Computed values

HSE06 run on NaAgTlPO4 (space group I-4, No. 82), in the KNaTlPO4 lattice finished: computed direct band gap = 3.981 eV, hole effective mass mh* harmonically averaged over directions = 1.933 mₑ
HISS run on C18H4F4N4S4 (space group P-1, No. 2) finished: computed direct band gap = 2.578 eV, hole effective mass mh* harmonically averaged over directions = 2.768 mₑ
B1WC run on ordered Cd0.5Zn0.5Se0.75Te0.25 (space group C2, No. 5), biaxially strained by +1% in the (001) plane, cell otherwise fixed finished: computed direct band gap = 1.490 eV
HSEsol run on Ge3As2Sb (space group C2/m, No. 12), -1.5% (001) biaxial strain finished: computed direct band gap = 0.487 eV
B3LYP run on SbVO4 (space group Cmc21) finished: computed direct band gap = 3.227 eV
HSE06+D3 run on C7H7NO2S4 (space group P21/c, No. 14), 3 GPa finished: computed direct band gap = 2.108 eV
HSE06@PBE run on BaCd2P2 (space group P-3m1), +3% biaxial strain in the (11-20) plane, other dimensions held finished: computed direct band gap = 1.081 eV [experiment: unstrained BaCd2P2 (P-3m1): band gap 1.46 eV (powder, photoluminescence)]
r2SCAN run on CdZn4Se3Te2 (space group Cm) finished: computed direct band gap = 1.249 eV
DD-r²SCANH run on C2H4N2S2 (space group P21/c, No. 14), 4 GPa finished: computed direct band gap = 3.875 eV
r²SCAN50 run on NOClF4 (space group I4cm, No. 108) finished: computed direct band gap = 7.591 eV
HSE06 run on Na5AuAs2 (space group R-3m, No. 166) finished: computed direct band gap = 1.382 eV, hole effective mass mh* harmonically averaged over directions = 0.474 mₑ
vdW-DF-C09 run on NbVO5 (space group P4/nmm, No. 129) finished: computed direct band gap = 1.640 eV